First-principles data

compound & space group & system & expt. & theory & result \\
\hline
Cu(001) surface & - & 7.1 Å film & Cu (Fm-3m): mean surface energy 1.75 J/m² (in ultra high vacuum or helium) & CHGNet 0.3.0 (machine-learned potential) & surface energy 1.0 J/m2 \\
NbS$_2$(100) surface & P4$_2$/mnm, #136 & 15.0 Å film & - & GGA-PBEsol & mean distance to the nearest neighbour 2.374 Å; distance between the film's outermost nuclei 14.69 Å; shortest distance between two atoms 2.300 Å \\
RbCl & Pm-3m & (110) surface, 8.2 Å film & - & LAK & ionization energy 5.8 eV \\
InGaNAs(11$\bar{2}$0) surface & R3m, #160 & 5.4 Å film & - & LDA & ionization energy 4.9 eV \\
HfZrTi$_4$N$_6$ & C2/m, #12 & - & - & MACE-MPA-0 (machine-learned potential) & volume 10 Å³/atom \\
Mg2Zn3S3Se2 & R3m & - & - & SevenNet-0 (machine-learned potential) & energy of formation -1.0 eV/atom \\
MgCd$_2$Pb$_3$O$_6$ & Imm2, #44 & - & - & GGA-PBE & mean electron mass 0.32 m_e \\
ZnPb & Pm$\bar{3}$m, #221 & neutral V$_\text{Zn}$ center, 32-atom cell, Pb-rich & - & MACE-MPA-0 (machine-learned potential) & defect formation energy 0.1 eV \\
Hf$_2$ZrTiS$_8$ & P2/m, #10 & freestanding sheet, 1 layer & - & vdW-DF-C09 & calculated smallest direct gap 0.674 eV \\
AlSb(110) surface & - & 13.1 Å film & ionisation energy 5.22 eV ((110) face) & GGA-PBE & ionization energy 4.8 eV \\
Mg$_2$CdO$_3$ & P2$_1$/m, #11 & - & - & GGA-PBEsol & shear modulus (Hill average) 82.92 GPa; Young's modulus (Hill average) 209.9 GPa; Poisson's ratio (Hill average) 0.266; longitudinal speed of sound in a polycrystal 6.904 km/s; transverse speed of sound in a polycrystal 3.898 km/s; elastic Debye temperature 587.6 K \\
Zn$_3$Pb$_2$SiCl$_{18}$ & - & freestanding sheet & - & HSE06@PBE & electron affinity 6.0 eV \\